DFT results

fcc ruthenium monohydride
functional: DFT-r2SCAN
cell volume per atom: 7.8 Å3/atom

monoclinic TcAlGe (C2/c, no. 15)
functional: DFT-r2SCAN
cell volume per atom: 14.2 Å3/atom

AlGaSe2Si2 (R-3m, rhombohedral)
functional: r2SCAN+rVV10
cell volume per atom: 23.3 Å3/atom

EuCuSnGe24Si32P5 (P1)
functional: DFT-r2SCAN
cell volume per atom: 21.3 Å3/atom

cuprite (copper(I) oxide)
functional: HSE06+D3
cell volume per atom: 12.6 Å3/atom
measured: volume = 12.96 Å³/atom (diffraction)

orthorhombic BaPr<sub>2</sub>Lu<sub>2</sub>O<sub>7</sub> (Cmc2<sub>1</sub>, no. 36)
functional: r2SCAN+rVV10
cell volume per atom: 15.6 Å3/atom

KLa6O9 (R-3m)
functional: DFT-r2SCAN
cell volume per atom: 18.6 Å3/atom

rhombohedral K<sub>2</sub>Ba<sub>5</sub>Mg<sub>3</sub>H<sub>18</sub> (R-3m, no. 166)
functional: DFT-r2SCAN
cell volume per atom: 15.5 Å3/atom

orthorhombic Hf<sub>3</sub>CuBe<sub>5</sub> (Cmc2<sub>1</sub>, no. 36)
functional: DFT-r2SCAN
cell volume per atom: 13.4 Å3/atom

cubic LaBe<sub>3</sub>N<sub>3</sub> (Pm-3n, no. 223)
functional: DFT-r2SCAN
cell volume per atom: 9.0 Å3/atom

tetragonal pentamolybdenum trisilicide (I4/mcm, no. 140)
functional: DFT-r2SCAN
cell volume per atom: 14.2 Å3/atom
measured: volume = 14.17 Å³/atom (diffraction)

SrCa2Pb4S7 (P1)
functional: r2SCAN+rVV10
cell volume per atom: 25.5 Å3/atom

NiPd2Te4 (C2/m)
functional: DFT-r2SCAN
cell volume per atom: 22.2 Å3/atom

Li2PuGe2 (I4/mmm)
functional: DFT-r2SCAN
cell volume per atom: 19.2 Å3/atom

NaTi2Nb2N5 (C2/m)
functional: DFT-r2SCAN
cell volume per atom: 10.2 Å3/atom

rhombohedral CaSn<sub>2</sub>Bi<sub>2</sub> (R-3m, no. 166)
functional: DFT-r2SCAN
cell volume per atom: 32.6 Å3/atom

tetragonal LiCaPd (P4/nmm, no. 129)
functional: DFT-r2SCAN
cell volume per atom: 20.9 Å3/atom

hexagonal Ge<sub>3</sub>Nb<sub>14</sub>N<sub>12</sub> (P-6m2, no. 187)
functional: DFT-PBEsol
cell volume per atom: 11.5 Å3/atom

monoclinic Tl<sub>2</sub>TiO<sub>5</sub> (C2/c, no. 15)
functional: r2SCAN+rVV10
cell volume per atom: 12.7 Å3/atom

Ba3HgTe2Se2 (C2/m)
functional: r2SCAN+rVV10
cell volume per atom: 37.2 Å3/atom

Cu4URuV6O24 (P21/c)
functional: r2SCAN+U+rVV10
cell volume per atom: 10.7 Å3/atom

NaReN2 (P63/mmc)
functional: r2SCAN+rVV10
cell volume per atom: 10.3 Å3/atom

monoclinic AsPS<sub>3</sub> (P2<sub>1</sub>/c, no. 14)
functional: r2SCAN+rVV10
cell volume per atom: 23.1 Å3/atom

tetragonal Li<sub>7</sub>BiS<sub>2</sub> (I4<sub>1</sub>md, no. 109)
functional: r2SCAN+rVV10
cell volume per atom: 16.8 Å3/atom